Calculated properties

According to PBEsol, ordered Mg0.8Zn0.2S in R3m has an atomic volume of 22 Å³/atom.
At the TM level, V5CrFe4 in P4/mmm (remark: doubtful: it includes the strain energy of another functional's geometry) shows a heat of formation of -0.1 eV per atom.
According to mBEEF, FeCo2Ni2 in R3m has a magnetic moment per atom of 1.6 μ_B/atom.
According to r²SCAN, Cd2As3I in C2/c (-1% biaxial strain in the (010) plane) has an atomic volume of 27 Å³/atom. As measured, unstrained Cd2As3I (C2/c) has a volume of 26.35 Å³/atom (diffraction).
At the r²SCAN level, Mg4Au3In in R-3m shows a D(E) averaged from about 0.2 eV below to about 0.2 eV above E_F of 0.259 states/eV per atom.
At the HSE06+D3(BJ) level, ordered Ge0.25Sn0.75S1.5Te0.5 in P3m1 (remark: doubtful: it includes the strain energy of another functional's geometry) shows a heat of formation of -0.4 eV per atom.
According to HISS, RhCo3Ni in Imm2 has a calculated E_g of 0.0 eV.
According to HSE06, PdHgCu3 in C2/c (remark: doubtful: it includes the strain energy of another functional's geometry) has a heat of formation of -0.1 eV per atom.
According to HSE06, SiN2 in Pa-3 (+1.2% biaxial strain in the (001) plane) has a calculated E_g of 6.7 eV.
At the PBEsol level, BaMgCu in P4/nmm (-2% biaxial strain in the (001) plane) shows a D(E) averaged from about 0.2 eV below to about 0.2 eV above E_F of 0.705 states/eV per atom and a direction-averaged in-plane stress σ_ip (positive for tension) of -0.580 GPa.
At the r²SCAN level, BN (boron nitride) in F-43m shows an atomic volume of 6 Å³/atom. In the lab, BN (F-43m) shows a volume of 5.91 Å³/atom (diffraction).
According to r²SCAN, Ge2Ga2Te5 in P-3m1 (+1% biaxial strain in the (0001) plane) has a D(E) averaged from about 0.2 eV below to about 0.2 eV above E_F of 0.318 states/eV per atom.